| Formula | Symmetry | Theory | Remark | Result | measured |
|---|---|---|---|---|---|
| BaB6 | Pm-3m | HSE06 | - | effective isotropic shear modulus μ 140 GPa; Young's modulus of a randomly oriented polycrystal 320 GPa; effective isotropic Poisson ratio 0.148; c11 406 GPa; c12 24.3 GPa; c13 24.3 GPa | Young's modulus = 385.4 GPa (293 K) |
| double perovskite Ba₂CoO₆W | - | r2SCAN+rVV10 | in its own antiferromagnetic order | magnetic moment 0.00 μ_B/atom | saturation moment per atom = 0.21 μB (in a saturating field, 1.6 K, pulsed-field magnetization) |
| Zn3In2S6 | P3m1 | SCAN | - | ΔEf -0.78 eV per atom | - |
| rutile F₂Zn | P4₂/mnm | r2SCAN+rVV10 | - | unit cell dimension a 4.681 angstrom; unit cell dimension c 3.122 angstrom | a = 4.703, c = 3.134 Å (296 K) |
| MnO₃Y | P6₃cm | BEEF-vdW | - | ΔEf -2.75 eV per atom | - |
| L12 Al₃Sc | - | rev-vdW-DF2 | - | effective isotropic shear modulus μ 70.5 GPa; Young's modulus of a randomly oriented polycrystal 167 GPa; effective isotropic Poisson ratio 0.184; c11 183 GPa; c12 40.4 GPa; c13 40.4 GPa | shear modulus = 68.4 GPa (polycrystal, ultrasonic pulse echo), Young's modulus = 166 GPa (L1_2, 298 K), Poisson's ratio = 0.22 (L1_2, 298 K) |
| Al₂O₄Zn spinel | Fd3̄m | MS2 | - | volume per atom 9.4 A^3/atom | volume = 9.44 Å³/atom (diffraction) |
| AlC₃Nb₄ MAX phase | - | r2SCANh | - | ΔEf -0.69 eV per atom | - |
| 3C-GaP | - | MS2 | - | longitudinal sound velocity 6.27 km/s; transverse acoustic velocity 3.72 km/s; θ_Debye 446 K | longitudinal speed of sound = 6.33 km/s, transverse speed of sound = 3.75 km/s, Debye temperature = 445 K (zincblende) |
| half-Heusler NiSbY | - | r2SCAN+D3 | - | calculated energy band gap 0.41 eV | - |
| o-MnO₃Tb | - | r2SCAN0 | - | unit cell dimension a 5.829 angstrom; unit-cell parameter b 7.334 angstrom; unit cell dimension c 5.259 angstrom | a = 5.293, b = 5.838, c = 7.403 Å (orthorhombic distorted perovskite, 300 K, Pbnm setting, diffraction, on the paper's own axes) |
| tetragonal Mn2B | I4/mcm | optB86b-vdW | - | spin contribution to the Mn magnetic moment 0.95 μ_B; spin contribution to the B magnetic moment 0.00 μ_B | - |
| C16 Zr2Ni | I4/mcm | PBEsol | - | unit cell dimension a 6.423 angstrom; unit cell dimension c 5.144 angstrom | a = 6.477, c = 5.241 Å (diffraction) |
| chalcopyrite InLiTe₂ | - | rev-vdW-DF2 | - | unit cell dimension a 6.488 angstrom; unit cell dimension c 12.723 angstrom | a = 6.398, c = 12.46 Å (chalcopyrite) |
| rock-salt HRb | - | HSEsol | - | volume per atom 26.0 A^3/atom | volume = 27.35 Å³/atom (298 K, diffraction) |
| 1T-S₂Zr | P3̄m1 | revPBE | it relaxed far from the starting structure | unit cell dimension a 3.711 angstrom; unit cell dimension c 8.457 angstrom | a = 3.69, c = 5.87 Å (CdI2 type) |
| Mo₂Zr Laves phase | - | vdW-DF2 | - | volume per atom 19.4 A^3/atom | volume = 18.20 Å³/atom (diffraction) |
| tetragonal zircon BiO₄V | I4₁/amd | r2SCAN0 | - | unit cell dimension a 7.261 angstrom; unit cell dimension c 6.398 angstrom | a = 7.307, c = 6.466 Å |
| Fe2P | P-62m | revPBE+D3 | - | effective isotropic shear modulus μ 106 GPa; Young's modulus of a randomly oriented polycrystal 275 GPa; effective isotropic Poisson ratio 0.299; c11 347 GPa; c12 123 GPa; c13 196 GPa | - |
| SSiZr | P4/nmm | r2SCAN+D3 | the same as without the splitting, since it is a metal in r²SCAN+D3 | highest Γ phonon frequency (with NAC) 353 1/cm | - |
| B₄W | P6₃/mmc | r2SCAN+rVV10 | - | volume per atom 8.2 A^3/atom | - |
| D022 Pd₃Ta | I4/mmm | rev-vdW-DF2 | - | unit cell dimension a 3.903 angstrom; unit cell dimension c 8.010 angstrom | a = 3.88, c = 7.978 Å (D022) |
| MnB4 | P21/c | revPBE+D3 | - | volume per atom 7.0 A^3/atom | MnB4 (C2/m): volume = 7.33 Å³/atom (diffraction) |
| O₃ScSm | Pnma | LDA | - | static εr 23.5 | static permittivity = 18 (perovskite, single crystal) |
| CsCl-type ITl | - | BLYP | - | volume per atom 44.2 A^3/atom | volume = 36.99 Å³/atom (diffraction) |
| filled skutterudite CeFe₄P₁₂ | - | PBE | - | ΔEf -0.68 eV per atom | - |
| A15 Nb₃Pb | - | PBE | - | unit cell dimension a 5.372 angstrom | a = 5.333 Å (diffraction) |
| CrP₄ | C2/c | revPBE+D3 | - | magnetic moment 0.00 μ_B/atom | - |
| cubanite (CuFe2S3) | Pnma | BLYP | - | bulk modulus 56 GPa | bulk modulus = 64 GPa (orthorhombic cubanite, powder, 300 K, XRD volume compression) |
| C15 Al₂Yb | - | PET-OMATPES (a learned potential that was trained on r2SCAN), at its own relaxed structure and not DFT's | - | ΔEf -0.48 eV per atom | - |
| Al₂NiY | Cmcm | PBEsol | - | volume per atom 17.3 A^3/atom | - |
| spinel CdCr₂Se₄ | Fd3̄m | HSE06 | - | spin contribution to the Cr magnetic moment 3.04 μ_B | - |